Calculated properties

compound & space group & lab value & functional & mean atomic volume [A^3/atom] \\
\hline
1T-SnSe$_2$ & P$\bar{3}$m1, no. 164 & volume = 25.74 Å³/atom (diffraction) & r²SCAN+D3(BJ) & 26.3 \\
V2WRh & P4/mmm & - & SevenNet-0 (machine-learned potential) & 14.3 \\
MnFe$_4$ & R$\bar{3}$m, no. 166 & - & DFT (PBEsol) & 10.8 \\
CsSnBiBr$_6$ & P$\bar{3}$1c, no. 163 & - & DFT (PBEsol) & 42.8 \\
Mg$_3$Sc$_2$SiO$_8$ & Cm, no. 8 & - & DFT (PBEsol) & 10.9 \\
RbO$_4$I & I4$_1$/a, no. 88 & volume = 19.04 Å³/atom (diffraction) & SevenNet-0 (machine-learned potential) & 20.7 \\
VCr & Cmmm & - & mBEEF & 11.9 \\
Au3Ag2In2 & P-1 & - & r2SCAN meta-GGA & 18.7 \\
Zr$_2$GeSiO$_8$ & C2, no. 5 & - & DFT (PBEsol) & 24.3 \\
MoInO4 & P21/c & - & DFT (PBEsol) & 11.9 \\
CdSnZnO$_3$ & P2$_1$/m, no. 11 & - & SevenNet-l3i5 (machine-learned potential) & 14.7 \\
ScAgSe2 & P212121 & - & DFT (PBEsol) & 21.3 \\